Computed values

With PET-MAD-S 1.6 (machine-learned potential), we obtain for orthorhombic Ga5Pb3 (C222) a formation energy from the elements of 0.13 eV per atom.
Calculations on trigonal ordered SnS0.5Se1.5 (P3m1) (at 4.5 GPa) with PBE+D3(BJ) yield a volumetric change of -9.421 %.
With DFT-PBEsol, we obtain for monoclinic In3PAsSb (Cm) (-1.5% uniaxial strain along [100]) a strain energy of 1.932 meV atom⁻¹ and a uniaxial tensile stress (negative in compression) of -1.261 GPa.
Calculations on a sheet of InTe (on the lattice of InSe) with DFT (r2SCAN) yield an electron affinity χ of 3.60 eV.
Calculations on orthorhombic PbSi2C3 (Imm2) (+2.4% uniaxial strain along [010], other dimensions held) with PET-MAD-S 1.6+D3(BJ) (machine-learned potential) yield a frequency of the lowest Γ-point optical mode (negative values denote imaginary frequencies) of 154.8 1/cm.
With DFT-PBEsol, we obtain for MnSe (P63/mmc) (at 4 GPa) (remark: not the ground state) a length of lattice vector a of 3.669 Å, a density of 6.901 g cm⁻³, a mean nearest-neighbour distance of 2.529 Å, a d_min(Se–first shell) of 2.529 Å, a longest Se–neighbour distance in the first coordination sphere of 2.529 Å and a volumetric change of -8.225 %. Experimentally, MnSe (Fm-3m) at ambient pressure has a density of 5.55 g/cm³ (288 K). Experimentally, MnSe (NiAs type, P63/mmc) at ambient pressure has a = 3.87, c = 6.3 Å (powder, 4.2 K, neutron diffraction).
Calculations on Rb4MgNi3F12 (Cmmm) with DFT (r2SCAN) yield a total magnetic moment per atom of 0.10 μB per atom.
Calculations on rhombohedral Ti2Hf2CN3 (R3m) (+2% biaxial strain in the (0001) plane) with DFT-PBE yield a lattice strain Δd/d0 of the (0001) planes of -1.215 %.
With DFT-PBEsol, we obtain for hexagonal Ir3LaGe2 (P6/mmm) (remark: without LO-TO splitting) a maximum zone-center phonon frequency (no LO-TO splitting) of 272 1/cm.
Calculations on tetragonal V2LaF11 (I4/mcm) with PBE+U yield a length of lattice vector a of 8.807 Å and a c lattice constant of 10.69 Å.
With DFT (r2SCAN), we obtain for C15 Ir2La (remark: doubtful) a D(E) averaged from about 0.2 eV below to about 0.2 eV above EF of 0.516 states/eV per atom.
Calculations on 1T-HfS2 (+2% biaxial strain in the (0001) plane) with HSE06@PBE yield a calculated energy gap of 1.87 eV. Experimentally, unstrained HfS2 (1T octahedral layered, P-3m1) has a band gap of 1.96 eV.
Calculations on triclinic Al3Ga3AsP5 (P1) with PBE+D3(BJ) yield a calculated Eg (direct) of 1.675 eV.
Calculations on tetragonal CdO (P4/nmm) with DFT (LDA) (remark: doubtful) yield a D(E) averaged from about 0.4 eV below to about 0.4 eV above EF of 0.131 states/eV per atom.
Calculations on TiSi (Cmmm) (+2.25% biaxial strain in the (001) plane, other dimensions held) with DFT (r2SCAN) yield a D(E) averaged from about 0.2 eV below to about 0.2 eV above EF of 0.537 states/eV per atom, a strain energy of 12.99 meV atom⁻¹ and an average in-plane stress (σxx + σyy)/2 (tensile > 0) of 6.059 GPa.
With PBE+D3(BJ), we obtain for trigonal ordered SnS0.75Se1.25 (P3m1) (remark: doubtful) a D(E) averaged from about 0.4 eV below to about 0.4 eV above EF of 0.393 states/eV per atom.